1. NiAuF6 (P-1): DFT-r2SCAN calculated density 6.16 g/cc, energy relative to the most stable decomposition products 51 meV per atom, atomization energy per atom 3.17 eV per atom
2. NaGdBi (I4/mmm): r2SCAN, with independent particles thin-film extinction coefficient (k) at λ = 193 nm 1.75, real part of the film's complex refractive index at 193 nm 0.97
3. PbS (Pnma): r2SCAN+rVV10 atomic volume 26.2 Å³ per atom [lab value: PbS (Fm-3m): volume 25.91 Å³/atom (150 K, diffraction)]
4. Ti3Sn7O20 (Cmmm), (100) surface: r2SCAN+rVV10 specific surface energy 1.33 J/m²
5. PbCu₂CdSeS₃ (Cm): DFT-r2SCAN calculated density 5.65 g/cc, energy relative to the most stable decomposition products 104 meV per atom, atomization energy per atom 3.29 eV per atom, electronic density of states at the Fermi level N(EF) 0.19 per eV per atom
6. (10-2) wurtz-kesterite Li₂ZnSnS₄ surface: r2SCAN+rVV10 specific surface energy 0.63 J/m²
7. La3NiGa10 (Immm), spin-orbit: if heavy: isotropic Eliashberg theory in r2SCAN Tc (iso. Eliashberg, r2SCAN, incl. any SOC correction) 0.0 K
8. Fe5Ni7 (P4/mmm): DFT-r2SCAN largest atomic magnetic moment 3.14 Bohr magnetons, Js 1.70 T, Fermi-level spin polarization magnitude 49 %, energetic preference for ferromagnetism over the lowest-lying alternative ordering 45 meV per magnetic atom
9. Hf₂Ni₂Rh₄B (I4/mmm): DFT-r2SCAN degree of cancellation of the positive thermal expansivity contribution by negative-γ phonon modes at room temperature (r2SCAN meta-GGA) 0.00 %, r2SCAN full-QHA average linear CTE at room temperature 8.2 10⁻⁶/K, absolute deviation of the average CLTE at room temperature from 21 × 10⁻⁶/K, calculated with r²SCAN 13.1 10⁻⁶/K
10. CsCa(CO₃)F (P-62m): DFT-r2SCAN lattice contribution to the thermal conductivity along a at room temperature (Boltzmann transport, r2SCAN functional) 1.47 W/mK, component of the lattice thermal conductivity tensor along b at room temperature (DFT-r2SCAN, BTE) 1.47 W/mK, lattice thermal conductivity along [001] at room temperature obtained by solving the BTE with r2SCAN force constants 2.18 W/mK, phonon mean-free-path at a normalised accumulated thermal conductivity of 0.5 at room temperature (Peierls–Boltzmann equation, r²SCAN) 13.8 nm, isotropic average of the lattice thermal conductivity tensor at room temperature without isotopic disorder (phonon Boltzmann equation, r2SCAN meta-GGA) 1.71 W/mK, Γ_4ph/Γ_total of heat-carrying phonons at room temperature (r2SCAN, BTE) 18.3 %
11. TiCu3 (Pmmn), (021) surface: DFT-r2SCAN specific surface energy 1.83 J/m²
12. (100) HgSc₂O₄ surface (Fd-3m): DFT-r2SCAN (remark: may be polar) specific surface energy 1.25 J/m²
13. BaBi₂O₆ (P-31m): DFT-r2SCAN lattice contribution to the thermal conductivity along a at room temperature (Boltzmann transport, r2SCAN functional) 4.94 W/mK, component of the lattice thermal conductivity tensor along b at room temperature (DFT-r2SCAN, BTE) 4.94 W/mK, lattice thermal conductivity along [001] at room temperature obtained by solving the BTE with r2SCAN force constants 2.62 W/mK, phonon mean-free-path at a normalised accumulated thermal conductivity of 0.5 at room temperature (Peierls–Boltzmann equation, r²SCAN) 21.9 nm, isotropic average of the lattice thermal conductivity tensor at room temperature without isotopic disorder (phonon Boltzmann equation, r2SCAN meta-GGA) 4.18 W/mK, Γ_4ph/Γ_total of heat-carrying phonons at room temperature (r2SCAN, BTE) 6.7 %
14. CuHg2AlTe4 (I-4), temperature: 900, bands: hse06, carriers: electrons, doping: 19: AMSET without the carriers' screening of phonons (r2SCAN's bands fitted to HSE06's, with spin-orbit coupling) relative contribution of polar optical phonons to electron scattering in the pure crystal at 900 K 94 %, 1/τ_POP (electrons, pure crystal, 900 K) 72.5 per ps, n-type Seebeck coefficient S (10¹⁹ cm⁻³, 900 K, AMSET) -159 μV K⁻¹
15. CdZn₂Se₃ (Cc): r2SCAN+rVV10 calculated min. direct gap 1.51 eV
16. Ta8W (I4/mmm), (110) surface: r2SCAN+rVV10 specific surface energy 2.92 J/m²
17. InSe₂ (C2/m): strained cells' levels (r2SCAN, without spin-orbit coupling) deformation potential constant E1 for electrons 2.4 eV
18. In₃GaO₆ (R-3): an optimally tuned hybrid (PBE-based) tuned short-range exact-exchange mixing parameter 22.8 %, spatial spread of the Wannier orbital on which the hybrid functional is tuned 1.40 Å²
19. Sc₄SbTe₃ (Cmmm): r2SCAN+rVV10 total magnetic moment per atom 0.00 μ_B/atom
20. Y₃ThBi₄ (Cmmm): Ziman's formula (on r2SCAN's electron-phonon coupling, with PBEsol's spin-orbit correction) r2SCAN phonon-limited temperature coefficient of resistivity α at room temperature with any correction for spin-orbit coupling 0.348 % per K
21. Ac₃SnSe₂ (P-3m1): r2SCAN+rVV10 calculated density 7.70 g/cc, energy relative to the most stable decomposition products 53 meV per atom, atomization energy per atom 5.13 eV per atom, electronic density of states at the Fermi level N(EF) 0.38 per eV per atom
22. Ca₃Se₂S (Cc): Boltzmann equation in r2SCAN+rVV10 anisotropy factor κ_lat(max)/κ_lat(min) at room temperature from the BTE with the r2SCAN meta-GGA 1.16, worst-direction phonon thermal conductivity kph at room temperature (Boltzmann transport, r2SCAN) 2.68 W/mK, average phonon linewidth-to-frequency ratio at room temperature from the Boltzmann transport equation with r2SCAN 1.75 %, mean κ_lat at room temperature obtained by solving the phonon Boltzmann equation with r2SCAN force constants 2.93 W/mK, r²SCAN+rVV10 κl,avg at room temperature and grain size d = 20 nm 1.56 W/mK
23. Ca₂Cu₂HfS₅ (C2/m): PBE0 high-frequency relative permittivity 6.34, minimum optical phonon frequency at q = 0 45 1/cm, highest Γ-point phonon frequency including LO–TO splitting 343 1/cm
24. La₂PSe (R-3m): DFT-r2SCAN total magnetic moment per atom 0.00 μ_B/atom
25. TlPbCuAs₂S₅ (P-1): r2SCANh formation energy from the elements -0.38 eV per atom
26. AgSbSe (Pnma): DFT-r2SCAN calculated density 5.79 g/cc, energy relative to the most stable decomposition products 28 meV per atom, atomization energy per atom 2.78 eV per atom
27. Mo2SiO8 (P2/c), (012) surface: DFT-r2SCAN ionization potential 8.17 eV
28. Ca₂In₂O₅ (Pnma): DFT-HSE06 lattice contribution to the a-axis thermal conductivity at room temperature (HSE06 + BTE) 4.36 W/mK, phononic thermal conductivity κph parallel to the crystallographic b axis at room temperature from the BTE at the HSE06 level 3.88 W/mK, κL,c (300 K, BTE, HSE06) 3.75 W/mK, cutoff MFP giving half of the total lattice thermal conductivity at room temperature by the BTE with the HSE06 hybrid functional 26.9 nm, isotopically pure mean κL at room temperature (HSE06, BTE) 4.03 W/mK, fraction of the scattering of heat-carrying phonons arising from four-phonon (4ph) processes in an HSE06 Boltzmann transport calculation at room temperature 6.7 %
29. CdGa4As4S (R3m): DFT-r2SCAN calculated density 5.17 g/cc, energy relative to the most stable decomposition products 7 meV per atom, atomization energy per atom 3.20 eV per atom
30. Li4Mn3Fe3Sb2O16 (P1): HSE06, on the structure from r2SCAN+U high-frequency relative permittivity 4.34
31. La₃BiS₆ (R-3): strained cells' stresses (r2SCAN) longitudinal (P-wave) modulus fed into AMSET 84 GPa
32. Sr₅NbN₅ (Pbcm): HSE06, with r2SCAN's spin-orbit correction calculated bandgap of the photodiode absorber 2.08 eV